At the r²SCAN level, an interstitial H atom in Er5Pd2Cu2 (No. 139) (remark: 4f moments left out) shows a change of the cell's net moment with one H atom added of -0.95 μB.
At the r2SCAN+rVV10 level, WTeSe (No. 58) shows a formation energy of -0.34 eV/atom.
According to r²SCAN, ScGe4Te2 (No. 164) has a density of 5.20 g/cm³, an energy above competing phases of 45 meV/atom, a cohesive energy of 3.92 eV/atom and a states at Fermi level of 0.10 per eV per atom.
According to r2SCAN, with faces that a learned potential relaxed and DFT didn't, BaSrMg2Ta2N6 (No. 13) has a formation energy of a 5 nm particle, from slabs that a learned potential relaxed and DFT didn't of -1.170 eV per atom.
According to LDA, the (010) surface of SrCa2Be2ZnSi3 (Cmcm) has a surface energy of 1.17 J/m2.
In experiments on SiC (24-layer polytype, R3m), the volume is 10.37 Å³/atom (diffraction). According to r²SCAN, carborundum (No. 61) has a volume of 10.8 Å³/atom.
At the r2SCAN+rVV10, against HSE06's band edges level, a substitutional P impurity at the S site in LuSBr (No. 59) (remark: relaxed again to a c axis 14% shorter than its try's) shows a peak energy of the acceptor's emission of 1.72 eV and a defect's classical barrier to capture of 1.19 eV.
According to BEEF-vdW, Mo3NH3 (No. 166) has a volume of 8.9 Å³/atom.
At the PBE0 level, ZnSCl2 (No. 5) shows a computed band gap of 4.70 eV.
According to G0W0 from r2SCAN (with r2SCAN's spin-orbit coupling added), Bi3AsO6 (No. 4) has a computed least direct gap by G0W0 with spin-orbit coupling of 3.23 eV and a computed excess of the least direct gap over the band gap by G0W0 with spin-orbit coupling of 0.16 eV.
According to r²SCAN, CsEuF4 (No. 62) has a volume of 16.8 Å³/atom.
According to r²SCAN, alpha-PtO2 (P-3m1) has a shear modulus of 51 GPa and a Young's modulus of 124 GPa.
According to r²SCAN, W3CrNi4B4 (No. 31) has a volume of 10.0 Å³/atom.
According to r2SCAN+U, CuAl2SiO6 (No. 1) has a bulk modulus of 238 GPa.
At the HSE06+D3 level, KScSeS (No. 160) shows a volume of 23.2 Å³/atom.
According to HSEsol, half-Heusler ScPtSb (F-43m) has a magnetic moment of 0.00 μB/atom.